Simulation summary

HSE06 gives ZnCu3LiSi2S7 (P1) an atomic volume of 18.3 A^3/atom.
r²SCAN predicts that Y3S4 (I4/mmm) has an atomic volume of 23.7 A^3/atom.
r²SCAN+rVV10 gives CsHf12B16Bi7 (P3m1) an atomic volume of 17.2 A^3/atom.
HSE06 predicts that B25C6N25 (Pm) has an atomic volume of 10.8 A^3/atom.
r²SCANh predicts that Ca3Mg45N32 (R3) has an atomic volume of 12.5 A^3/atom.
r²SCAN gives lithium vanadium oxide (LiVO3) (C2/c) an atomic volume of 12.9 A^3/atom.
r²SCAN predicts that palladium bismuth sulfide (Pd3Bi2S2) (I2_13) has an atomic volume of 21.1 A^3/atom.
r²SCAN gives GeAs2O7 (Pa-3) an atomic volume of 13.1 A^3/atom.
r²SCAN+rVV10 gives rock salt SnS an atomic volume of 24.1 A^3/atom. Experimentally, it has a volume of 24.39 Å³/atom (diffraction).
PBEsol gives sodium zirconium nitride (NaZr2N3) (Immm) an atomic volume of 12.1 A^3/atom.
r²SCAN gives cerium titanium nitride (CeTi7N8) (Fm-3m) an atomic volume of 10.3 A^3/atom.
r²SCAN gives strontium zirconium nitride (SrZrN2) (R-3m) an atomic volume of 14.6 A^3/atom.
r²SCAN+U gives magnesium tungsten oxide (MgW2O6) (Pmn2_1) an atomic volume of 11.6 A^3/atom.
r²SCAN+rVV10 predicts that magnesium beryllium oxide (Mg26BeO27) (Fm-3m) has an atomic volume of 9.1 A^3/atom.
r²SCAN predicts that IrRuCsGeAs (Imm2) has an atomic volume of 24.9 A^3/atom.
r²SCAN+D4 predicts that UO2(SeO4) (P-1) has an atomic volume of 16.7 A^3/atom. Experimentally, UO2(SeO4) (P21/c) has a volume of 15.43 Å³/atom (diffraction).
r²SCAN predicts that Pt3IrRh2OsNi2Co (P4mm) has an atomic volume of 13.5 A^3/atom.
r²SCAN gives gadolinium magnesium hafnium oxide (Gd2MgHfO6) (Ibca) an atomic volume of 13.8 A^3/atom.
r²SCAN predicts that scandium silicide (Sc3Si2) (P6_3mc) has an atomic volume of 19.5 A^3/atom.
r²SCAN predicts that Hf7MgO6N6 (Pa-3) has an atomic volume of 12.4 A^3/atom.
r²SCAN predicts that Li2PdPtIn (R3m) has an atomic volume of 15.6 A^3/atom.
r²SCAN gives lithium calcium erbium oxide (LiCa3ErO5) (C2) an atomic volume of 13.1 A^3/atom.
HSEsol gives Li6AgPb8Cl24 (C2) an atomic volume of 27.3 A^3/atom.
r²SCAN+rVV10 gives CdZnPBr (Pna21) an atomic volume of 26.1 A^3/atom.
r²SCAN predicts that PdBi3 (P-1) (no spin) has an atomic volume of 28.4 A^3/atom.
vdW-DF3-opt2 gives ScGeTe3 (R-3) an atomic volume of 30.5 A^3/atom.
PBEsol gives Ni4CdGa3Bi (P4/nmm) an atomic volume of 14.6 A^3/atom.
HSEsol predicts that CrVO4-type VInO4 has an atomic volume of 13.2 A^3/atom. Measurements on it find a volume of 13.53 Å³/atom (diffraction).
r²SCAN gives titanium nitride (Ti3N2) (Immm) an atomic volume of 11.3 A^3/atom.
r²SCAN gives Ni5PtN2 (Cmmm) an atomic volume of 10.2 A^3/atom.
r²SCAN predicts that Zr30NiIn4CBi18 (P31m) has an atomic volume of 22.6 A^3/atom.
r²SCAN gives V13S27 (P-1) an atomic volume of 19.3 A^3/atom.